Calculated properties

Compound  Space group  Case  Functional  Cell volume per atom [Å^3/atom]  experiment
Cd2SiGeO6  #146  -  PET-MAD-S 1.6 (machine-learned potential)  10.8  -
ZrHfS4  #164  under 4 GPa  DFT-LDA  19.3  -
AlScYN3  #8  [010] axis strained uniaxially by +2%  PET-OMAD-S (machine-learned potential)  11.4  -
AlZr2N MAX phase  -  -  PET-MAD-S 1.6 (machine-learned potential)  16.4  -
NbRuN2  #156  under 10 GPa  DFT (r2SCAN)  11.5  -
SnSi5C6  P3m1  -  MACE-MPA-0 (machine-learned potential)  11.4  -
ZnCdTe2  #160  -  AM05  31.8  -
WSSe  #8  biaxially strained by -0.8% in the (100) plane  PET-MAD-S 1.6+D3(BJ) (machine-learned potential)  19.1  -
Ga2Al2As3Bi  #6  [100] axis strained uniaxially by +0.5%  RPBE  27.1  -
antifluorite magnesium germanide  -  -  vdW-DF2  23.0  -
Hg2SSe  #156  biaxially strained by +1.2% in the (0001) plane  DFT (r2SCAN)  28.3  -
wurtzite aluminum phosphide  -  -  DFT (PBE)  20.9  -
zinc-blende HgSe  F-43m  +2.4% biaxial strain in the (001) plane  DFT-LDA  28.4  unstrained HgSe (F-43m): volume 28.07 Å³/atom (diffraction)
GaW3N  #221  -  PET-OMat-S (machine-learned potential)  14.0  -
Al3LuLa2O9  #65  under 6 GPa  DFT (PBE)  10.4  -
GaSb  P4/mmm  -  PET-MAD-S 1.6 (machine-learned potential)  24.0  -